DFT results

The (10-10) facet of Ge3Si in No. 186 (7.0 Å film, hydrogen-capped) was studied in HSE06@PBE, where its ionization energy equals 4.94 eV.
Within PET-OMAD-S (machine-learned potential), a cadmium-on-indium substitution (Cd_{In}) (next to 1 S and 3 Te) in In2Te2S in No. 8 (1 in 12) is found to have a substitution energy of 0.10 eV.
MgPtHgSi in No. 186 was studied in DFT-r2SCAN, where its density of states within about 0.4 eV of the Fermi level equals 0.354 states/eV per atom.
Within HSE06@PBE, the (11-20) facet of Ga2AlN3 in No. 156 (6.3 Å film) is found to have a calculated smallest direct gap of 3.236 eV. When Ga2AlN3 (alloy, P63mc) is measured, the band gap is 4.09 eV (film, photoluminescence peak).
A thin (100)-oriented layer of HgZnF4 (about 10 Å thick ({110} on the underlying tetragonal axes)) was studied in WC, where its electron affinity equals 5.93 eV.
Within DFT-PBEsol, the (11-20) surface of NaSbSeTe in R3m (10.6 Å film) is found to have an ionization energy of 4.62 eV.
Within DFT-PBE, a neutral missing boron atom (v_{B}) (site 4 of 5) in Al3B5N8 in No. 8 (32-atom cell, from the pure elements) (remark: doubtful: it includes the strain energy of another functional's geometry) is found to have a formation energy of 7.25 eV.
Within PBE+D3(BJ), a 2D form of In2Ga4Se3S3 in No. 8 (1 layer) (remark: doubtful) is found to have an ionization energy of 6.11 eV.
The (001) facet of B20 MnSi (4.5 Å film) was studied in DFT-PBE, where its work function equals 4.41 eV.
orthorhombic LaLuO3 was studied in MACE-MPA-0+D3(BJ) (machine-learned potential), where its formation energy equals -3.83 eV per atom.
Within DFT-r2SCAN, a neutral molybdenum-on-beryllium antisite (Mo_{Be}) (site 2 of 2) in hexagonal Laves phase Be2Mo (36-atom cell, Be-rich) (remark: doubtful: it includes the strain energy of another functional's geometry) is found to have a formation energy of 4.47 eV.
A neutral O interstitial in Ti8C5 in R-3m (26-atom cell) was studied in DFT-PBE, where its density of states within about 0.4 eV of the Fermi level equals 0.454 states/eV per atom.
Within DFT-PBE, a copper-on-zinc substitution (Cu_{Zn}) (next to 4 S) in Cd3Zn3S4Se2 in No. 156 (1 in 9) is found to have a lattice constant a of 4.068 Å, a lattice constant c of 20.17 Å, a mean distance from the doped site to its 4 nearest neighbours of 2.384 Å and a change in volume per atom of -0.711 %.
Within DFT-r2SCAN, the (001) facet of TaW6 in No. 12 (21.1 Å film) (remark: doubtful: it includes the strain energy of another functional's geometry) is found to have a surface energy of 4.06 J/m².
An antimony-on-germanium substitution (Sb_{Ge}) in Ca6SnGeO2 in No. 225 (1 in 4) was studied in DFT-r2SCAN (remark: doubtful), where its net spin moment of the cell equals 0.256 μB and its largest spin moment on one atom equals 0.011 μB.
SbPO4 in No. 11 was studied in DFT-r2SCAN (remark: doubtful: it includes the strain energy of another functional's geometry), where its formation energy equals -1.97 eV per atom.
Within DFT-PBEsol, the (001) facet of ferruccite (NaBF4) in No. 63 (3.4 Å film) is found to have a calculated band gap of 7.46 eV.
Within HSE06@PBE, the (100) facet of α-cristobalite SiO2 (10.1 Å film) is found to have an electron affinity of 3.96 eV. When SiO2 (phase not stated) is measured, the electron affinity is 0.9 eV.
Within DFT-PBE, a bromine-on-tellurium substitution (Br_{Te}) (site 2 of 5) in SnGeSb2Te5 in No. 8 (1 in 20) is found to have a substitution energy of -0.84 eV.
A neutral carbon interstitial (C_{i}) in Si7C in No. 215 (32-atom cell, Si-rich) was studied in DFT-PBE, where its formation energy equals 0.13 eV.
The (101) facet of CuAl2-type FeSn2 (8.1 Å film) was studied in DFT-r2SCAN (remark: not the ground state; doubtful: it includes the strain energy of another functional's geometry), where its surface energy equals 0.67 J/m².
The (001) surface of galena (PbS) in Fm-3m (9.0 Å film) was studied in DFT (LDA) (remark: doubtful: it includes the strain energy of another functional's geometry), where its surface energy equals 0.38 J/m².
The (010) facet of In2AlP2Sb in No. 44 (10.7 Å film) was studied in DFT (LDA), where its electron affinity equals 4.41 eV.
A neutral missing oxygen atom (v_{O}) (site 3 of 4) in Bi2TiWO8 in No. 5 (24-atom cell) was studied in DFT-PBE, where its calculated widest gap near the Fermi level equals 1.275 eV and its calculated gap between filled and empty levels equals 0.902 eV.
MnFeCo2 in No. 99 was studied in DFT-r2SCAN, where its density of states within about 0.2 eV of the Fermi level equals 0.735 states/eV per atom, its mean Fermi velocity equals 3.296 10⁵ m/s, its spin polarisation near the Fermi level equals -32.71 % and its largest spin moment on one atom equals 2.970 μB.
Within DFT-PBEsol, the (100) surface of Si5C3Ge2 in C2 (7.6 Å film) is found to have an electron affinity of 4.34 eV.
PdNiGeSi in Pmn21 was studied in DFT-PBE, where its lowest optical phonon at the zone centre (negative if imaginary) equals 94.21 cm⁻¹.
Within DFT-PBE, a neutral scandium-on-yttrium antisite (Sc_{Y}) (site 3 of 3) in Y3Sc2GaN6 in No. 156 (36-atom cell, from the pure elements) (remark: doubtful: it includes the strain energy of another functional's geometry) is found to have a formation energy of -0.56 eV.
The (100) facet of CuBiOTe in No. 129 (4.0 Å film) was studied in DFT-r2SCAN, where its electron affinity equals 3.67 eV.
Within SCAN, a 2D form of GeS is found to have an ionization energy of 4.64 eV.
The (010) facet of TaMo in No. 65 (9.2 Å film) was studied in EAM (force field), where its surface energy equals 2.15 J/m².
Within DFT-r2SCAN, tetragonal PbTiO3 in No. 99 is found to have a lattice constant a of 3.867 Å and a lattice constant c of 4.363 Å. In the lab, PbTiO3 (P4mm) shows a = 3.897, c = 4.144 Å (tetragonal).